DFT results

La3ZnIn2 (P4/mmm) was studied in SevenNet-l3i5 (machine-learned potential), where its volume per atom equals 30 Å³/atom.

Within r2SCAN+D3(BJ)-ATM+SOC, AgHg2GaTe4 (I-42m) (-1.2% biaxial strain in the (001) plane) is found to have a volume per atom of 32 Å³/atom.

Within r2SCAN meta-GGA, NiPt5Fe2 (I4/mmm) is found to have a volume per atom of 14 Å³/atom.

Within r2SCAN meta-GGA, niggliite (PtSn) ((11-20)-plane biaxial strain: +0.8%) is found to have a volume per atom of 20 Å³/atom. Experiment gives unstrained PtSn (P63/mmc) a volume of 19.78 Å³/atom (diffraction).

Within DFT (PBEsol), Au2Ga2Te3Se (C2) ((001)-plane biaxial strain: -3.6%) is found to have a volume per atom of 27 Å³/atom.

Within vdW-DF3-opt1, CsHgBiF6 (P3) is found to have a volume per atom of 16 Å³/atom.

Within vdW-DF3-opt1, TaNbSi (Fmmm) is found to have a volume per atom of 16 Å³/atom.

Within PET-OMAD-S (machine-learned potential), InAl2P3 (I-4m2) (8 GPa) is found to have a volume per atom of 20 Å³/atom.

Within r2SCAN meta-GGA, Cu5Si (P-62m) is found to have a volume per atom of 12 Å³/atom.

Within DFT (PBEsol), La6Ti3O2 (I4/mmm) is found to have a volume per atom of 25 Å³/atom.

Within DFT (PBEsol), MnAu4 (I4/m) is found to have a volume per atom of 16 Å³/atom.

Within DFT (PBEsol), Ca4N2HCl (R-3m) is found to have a volume per atom of 17 Å³/atom.

Within r2SCAN+D3(BJ), Hf2SnS2Se4 (P3m1) (+2% uniaxial strain along [11-20]) is found to have a volume per atom of 25 Å³/atom.

Within r2SCAN meta-GGA, Ga2Al2N3As (P3m1) (at 5 GPa) is found to have a volume per atom of 13 Å³/atom.

BaSn2I6 (R-3m) was studied in r2SCAN+rVV10, where its volume per atom equals 44 Å³/atom.

SiC (P42/mnm) was studied in GFN1-xTB (tight binding), where its volume per atom equals 12 Å³/atom. When SiC (R3m) is measured, the volume is 10.33 Å³/atom (diffraction).

Within DFT (PBEsol), Li2Zn2AsP (Cm) is found to have a volume per atom of 15 Å³/atom.

MgAg2GeTe4 (I-42m) was studied in TM, where its volume per atom equals 31 Å³/atom.

Sc2In2AlN5 (R-3m) (1.5 GPa) was studied in PET-OMat-S+D3(BJ) (machine-learned potential), where its volume per atom equals 11 Å³/atom.

GaAl3SbAs3 (Pmm2) was studied in DFT-LDA, where its volume per atom equals 24 Å³/atom.

KIn4 (I4/mmm) was studied in PET-MAD-S 1.6 (machine-learned potential), where its volume per atom equals 30 Å³/atom.

Within MS1, Ca3SeC3 (Cmmm) is found to have a volume per atom of 22 Å³/atom.

Pb2Ge2S3Se (R-3m) was studied in PET-OMAD-S (machine-learned potential), where its volume per atom equals 23 Å³/atom.

Within r2SCAN meta-GGA, RbNaTe (P4/nmm) is found to have a volume per atom of 37 Å³/atom.